1. Pd2AgZn (Fm-3m, #225): HISS lowest zone-center optical phonon frequency (negative if imaginary) 140.5 cm^-1
2. CdZn4Se4Te (Imm2), at 1 GPa: mBEEF calculated bandgap energy 1.28 eV
3. Sn5C3Ge2 (I-4m2): HSE06 bulk modulus K 95 GPa
4. HfMn3P2 (I4mm, #107): HSE06 calculated bandgap energy 0.00 eV
5. Ga4AlN4As (I-4m2), at 20 GPa: PBEsol N(E) within ~0.2 eV of EF 0.085 states/eV per atom
6. EuLa2O4I (P4/mmm, #123): r²SCAN elastic stiffness constant C44 14.76 GPa, maximum local spin moment 6.105 Bohr magnetons, ν (Hill average) 0.278, speed of sound (longitudinal, polycrystalline) 3.958 km s⁻¹, aggregate shear-wave velocity VS 2.196 km s⁻¹, ΘD (elastic) 267.0 K
7. ordered PtTe0.75S0.25Se (Cm, #8): HSE06+D3(BJ) calculated bandgap energy 0.00 eV
8. SnSi5C6 (P3m1): MVS CBM effective mass 0.46 m₀
9. ordered AlSe0.5S0.5 (R3m, #160): rev-vdW-DF2 CBM effective mass 0.47 m₀
10. NbMo3 (Immm, #71): r²SCAN ρ(300 K) 4.7 μΩ·cm
11. CaPtSiGe2 (I4mm, #107), +2.4% (110) biaxial strain: HSE06 (remark: without LO-TO splitting) ω_max(Γ) 350 cm^-1
12. MnGa4 (Im-3m, #229): HISS average volume per atom 18.3 Å^3/atom
13. HfPd6Cd (P4/mmm, #123), lattice parameters set to HfPd6In values: PET-OMat-S (machine-learned potential) (remark: without LO-TO splitting) ω_max(Γ) 187 cm^-1
14. ordered Ba2NBr0.5I0.5 (R-3m, #166): PET-MAD-S 1.6 (machine-learned potential) lowest zone-center optical phonon frequency (negative if imaginary) 31.92 cm^-1
15. ordered WS1.5Te0.5 (P3m1, #156), uniaxial [11-20] strain of +1%: vdW-DF2 (remark: doubtful: the gap is so narrow that the bands may be crossed or inverted) calculated lowest direct band-gap energy E_dir 0.541 eV
16. HfGaAl (Pmma, #51): r2SCAN+SOC N(E) within ~0.2 eV of EF 0.405 states/eV per atom
17. wurtzite GaP (P63mc, #186): PBEsol average volume per atom 20.1 Å^3/atom [measured: GaP (F-43m): volume = 20.24 Å³/atom (diffraction)]
18. Mn3Fe2 (P4/mmm, #123): r²SCAN (remark: doubtful: it relaxed to a cell whose proportions differ from the given one's by over 8%) elastic stiffness constant C44 80.64 GPa, maximum local spin moment 3.815 Bohr magnetons
19. BeHg3Te4 (P3m1, #156): r²SCAN E_f -0.19 eV per atom
20. Li2PbSe2 (P-3m1): PET-OMAD-S (machine-learned potential) (remark: without LO-TO splitting) ω_max(Γ) 310 cm^-1
21. NaAuF4 (I4/mcm): r²SCAN (remark: without LO-TO splitting) ω_max(Γ) 580 cm^-1
22. Mg2Cd2HgTe5 (R3m), at 3 GPa: PBEsol lowest zone-center optical phonon frequency (negative if imaginary) 14.60 cm^-1
23. MgCuAgHfTe4 (I-4, #82): mTASK (remark: doubtful) harmonic mean of the directional hole effective masses 1.536 m₀
24. Cs2SrH4 (I4/mmm): TPSS average volume per atom 26.2 Å^3/atom